Calculated properties

We ran GGA-PBEsol on Sn substituting for Ge (site 2 of 2) in Hf6Ni16Ge7 [Fm-3m] (1 in 7) and found that its a is 11.54 Å, its average distance from the impurity site to the 8 nearest atoms is 2.460 Å and its relative change in volume per atom is 1.971 %.
When WMoS4 [Pm] is calculated with PBE+D3(BJ), the average volume per atom is 17.3 A^3/atom.
When a (1 1 0)-oriented rutile SnO2 surface [P42/mnm] (t_film = 16.8 Å) is calculated with GGA-PBE, the theoretical Eg (direct) is 0.838 eV. In experiments on SnO2 (P42/mnm), the band gap is 3.7 eV (n-type).
We ran DFT-LDA on monoclinic ordered Ge0.8Si0.2 [C2/m] and found that its a is 13.09 Å, its lattice parameter b is 3.950 Å, its c lattice constant is 9.664 Å, its volumetric mass density is 4.868 g cm⁻³, its ⟨dNN⟩ is 2.397 Å and its conventional unit-cell parameter β is 119.5 deg.
We ran EAM (force field) on the (10-10) surface of hcp Cu [P63/mmc] (10.9 Å film) and found that its specific surface energy is 1.25 J m-2. Experimentally, Cu (phase not stated) has a mean surface energy of 1.72 J/m² (at the melting point).
When monoclinic Pd1 Pt1 Se4 [P21/c] is calculated with HSE03, the theoretical energy gap is 0.80 eV.
We ran GGA-PBEsol on the (11-20) surface of K4PtNi [R-3m] (5.3 Å film) and found that its ionization potential (IP) is 1.98 eV.
When monoclinic Pd1 Pt5 Si3 [C2] is calculated with GGA-PBE, the a is 12.77 Å, the lattice parameter b is 5.620 Å, the c lattice constant is 4.100 Å, the volumetric mass density is 13.65 g cm⁻³, the ⟨dNN⟩ is 2.483 Å and the conventional unit-cell parameter β is 105.3 deg.
We ran DFT-LDA on tetragonal Fe1 La1 Si1 [P4/nmm] and found that its average DOS within approximately ±0.4 eV of the Fermi level is 0.908 states/eV per atom.
We ran optB88-vdW on a 2D sheet of trigonal In1 Sc1 Se3 [P3m1] (2 ML) (remark: doubtful) and found that its work function is 4.05 eV.
We ran SevenNet-0 (machine-learned potential) on the (110) surface of VTaC2 [P4/mmm] (6.5 Å film) and found that its specific surface energy is 1.49 J m-2.
We ran GGA-PBE on a F dopant on an O site (next to 1 Ti) in tetragonal Ba1 O6 Pb1 Ti2 [I4mm] (1 out of 18) and found that its a is 5.626 Å, its c lattice constant is 8.345 Å, its mean nearest-neighbor distance dNN of the dopant site is 2.158 Å and its relative change in volume per atom is -6.025 %.
We ran PBE+D3(BJ) on a 2D sheet of monoclinic Mo1 S3 Se1 W1 [Pm] (2 ML) (remark: doubtful) and found that its electron affinity is 4.58 eV.
We ran optB86b-vdW on an In dopant on a Ge site in beta-Ge3N4 (1 out of 12) (remark: doubtful: the moment doesn't fit the electron count, so bands are partly filled on this k-mesh) and found that its total spin magnetic moment of the cell is 0.867 μ_B and its maximum spin magnetic moment on a single atom is 0.159 μ_B.
We ran PBE+D3(BJ) on β-GaSe [P63/mmc] and found that its a is 3.767 Å, its c lattice constant is 15.90 Å, its volumetric mass density is 5.055 g cm⁻³, its ⟨dNN⟩ is 2.458 Å and its average layer-to-layer distance is 7.950 Å. In experiments on it, a = 3.755, c = 15.94 Å (hexagonal) and the density is 5.03 g/cm³ (hexagonal).
When a Ga dopant on an Al site (4-fold site) in rhombohedral Al2 N1 P1 [R3m] (1 out of 14) is calculated with GGA-PBE, the a is 3.481 Å, the c lattice constant is 17.50 Å, the mean nearest-neighbor distance dNN of the dopant site is 2.015 Å and the relative change in volume per atom is 0.185 %.
When a (10-11)-oriented rhombohedral Co1 Fe4 surface [R-3m] (t_film = 8.3 Å) is calculated with EAM (force field), the specific surface energy is 1.67 J m-2.
When the (11-20) surface of ferroelectric LiTaO3 [R3c] (10.3 Å film) is calculated with GGA-PBE (remark: doubtful: it includes the strain energy of another functional's geometry), the specific surface energy is 1.19 J m-2.
We ran GGA-PBEsol on a (0 0 1)-oriented orthorhombic Pt1 Sn4 surface [Ccce] (t_film = 6.4 Å) (remark: doubtful: it includes the strain energy of another functional's geometry) and found that its specific surface energy is 0.75 J m-2.
We ran optB88-vdW on a (0 0 1)-oriented orthorhombic Ag2 Cd1 surface [Immm] (t_film = 18.0 Å) and found that its work function is 4.39 eV.
We ran GGA-PBE on In4GaAs5 [Imm2] (remark: doubtful) and found that its elastic-constant Debye temperature TD is 245.4 K.
When zircon-type ScPO4 [I41/amd] is calculated with r²SCAN, the a is 6.592 Å and the c lattice constant is 5.803 Å. When ScPO4 (I41/amd) is measured, a = 6.573, c = 5.792 Å (powder X-ray diffraction).
We ran GGA-PBEsol on CuPt-ordered Ga0.5Al0.5As [R3m] (remark: doubtful: it includes the strain energy of another functional's geometry) and found that its formation enthalpy is -0.36 eV per atom.
When rhombohedral Cr3 Te6 V1 [R-3] is calculated with PET-OMat-S (machine-learned potential), the K0 is 45 GPa.